Calculated properties

Task: estimate the GGA-PBE result for LaYO3 in No. 156.
Answer: static dielectric constant κ 24.2
Measurements on LaYO3 (Pnma) find a static permittivity of 29 (film, La2O3 and Y2O3 combined 1:1).

Q: What does GGA-PBE give for ZrGeO4 in No. 125?
A: The static dielectric constant κ is 21.4.

Task: estimate the PBE+D3(BJ) result for demicheleite-(Br) (BiSBr).
Answer: static dielectric constant κ 34.4

Task: estimate the GGA-PBEsol result for Li4AsH in I41/a (-2.25% uniaxial strain along [001]) (remark: doubtful).
Answer: static dielectric constant κ 20.4

Task: estimate the GGA-PBE result for SrMg2P2 in No. 164 (on the lattice of SrMg2As2).
Answer: static dielectric constant κ 16.9

Task: estimate the PBE+D3(BJ) result for ordered W0.5Mo0.5SSe in No. 8 (+0.8% uniaxial strain along [010]).
Answer: static dielectric constant κ 13.4

Q: What does GGA-PBEsol give for zinc blende CdS (-1.5% biaxial strain in the (110) plane, other dimensions held) (remark: doubtful)?
A: The static dielectric constant κ is 9.5.
Measurements on unstrained CdS (P63mc) find a static permittivity of 9.02 (single crystal, 300 K, component for shear acoustic mode).

Q: What does GGA-PBEsol give for rutile TiO2 in No. 136 (-0.5% biaxial strain in the (001) plane) (remark: doubtful)?
A: The static dielectric constant κ is 345.7.
Experiment gives unstrained TiO2 (rutile, P42/mnm) a static permittivity of 173 (single crystal, along the principal crystal axis).

Q: What does DFT-LDA give for TiSiC2 in P3m1 (-1% biaxial strain in the (0001) plane) (remark: doubtful)?
A: The static dielectric constant κ is 20.0.

Task: estimate the PBE+D3(BJ) result for BaSiN2 in No. 160 (on the lattice of PbSiN2) (remark: doubtful).
Answer: static dielectric constant κ 35.9

Task: estimate the GGA-PBEsol result for Na2Cd3S4 in No. 215.
Answer: static dielectric constant κ 9.0

Task: estimate the GGA-PBE result for RbZnScN2 in No. 115.
Answer: static dielectric constant κ 11.1

Q: What does GGA-PBE give for ordered Mg0.875Zn0.125O in No. 10 (-1.5% biaxial strain in the (010) plane)?
A: The static dielectric constant κ is 11.3.

Task: estimate the DFT-LDA result for wurtzite AlP.
Answer: static dielectric constant κ 10.6
In the lab, AlP (zincblende, F-43m) shows a static permittivity of 9.8 (298 K).

Q: What does GGA-PBE give for InScO3 in No. 194?
A: The static dielectric constant κ is 16.8.

Q: What does GGA-PBEsol give for AlN (+1.6% uniaxial strain along [11-20])?
A: The static dielectric constant κ is 8.7.
In experiments on unstrained AlN (wurtzite, P63mc), the static permittivity is 8.8.

Task: estimate the GGA-PBEsol result for SrSnMoO6 in P312.
Answer: static dielectric constant κ 20.8

Q: What does r²SCAN give for LiBSiO4 in No. 82?
A: The static dielectric constant κ is 5.9.

Q: What does GGA-PBEsol give for stishovite (SiO2) in P42/mnm (at 8 GPa)?
A: The static dielectric constant κ is 9.9.
Experiment gives SiO2 (amorphous, silica glass) at ambient pressure a static permittivity of 3.8 (298 K).

Q: What does GGA-PBEsol give for Cd5ZnS6 in P3m1 (remark: doubtful)?
A: The static dielectric constant κ is 9.6.

Task: estimate the GGA-PBEsol result for CsCNS in Pnma (+3.6% shear strain between [010] and [001]).
Answer: static dielectric constant κ 6.0

Task: estimate the GGA-PBEsol result for ordered Mg0.5Cd0.5S0.5Se0.5 in No. 25 (-1% biaxial strain in the (001) plane).
Answer: static dielectric constant κ 8.4

Task: estimate the PBE+D3(BJ) result for ordered W0.5Mo0.5Se2 in No. 51 (+2% biaxial strain in the (100) plane).
Answer: static dielectric constant κ 14.3

Q: What does GGA-PBEsol give for pyrite-type MgF2 (at 10 GPa)?
A: The static dielectric constant κ is 10.5.
In the lab, MgF2 (P42/mnm) at ambient pressure shows a static permittivity of 5.289 (powder, 300 K, capacitance at 1 kHz).

Q: What does PBE+D3(BJ) give for ZrS2 in P-3m1?
A: The static dielectric constant κ is 36.7.
In experiments on ZrS2 (P-3m1), the static permittivity is 34.5 (in the basal plane, infrared reflectivity).

Q: What does PBE+D3(BJ) give for WSeTe in No. 187 (-1.5% biaxial strain in the (0001) plane) (remark: doubtful)?
A: The static dielectric constant κ is 16.5.

Q: What does GGA-PBEsol give for MgCd2SeTe2 in No. 8 (+3% uniaxial strain along [010]) (remark: doubtful)?
A: The static dielectric constant κ is 10.4.

Q: What does GGA-PBE give for RbO3Cl in No. 160 (+1.6% uniaxial strain along [1-100], other dimensions held)?
A: The static dielectric constant κ is 5.9.

Task: estimate the GGA-PBEsol result for cristobalite-type BPO4 (on the lattice of BAsO4).
Answer: static dielectric constant κ 4.9

Q: What does GGA-PBE give for ordered Ga0.5Al0.5As in No. 156 (remark: doubtful)?
A: The static dielectric constant κ is 14.6.

Task: estimate the PBE+D3(BJ) result for ordered W0.75Mo0.25S2 in No. 187 (+2.4% uniaxial strain along [0001], other dimensions held).
Answer: static dielectric constant κ 11.5

Task: estimate the GGA-PBE result for ordered Sn0.25Si0.75C in No. 156 (+0.75% biaxial strain in the (0001) plane).
Answer: static dielectric constant κ 11.5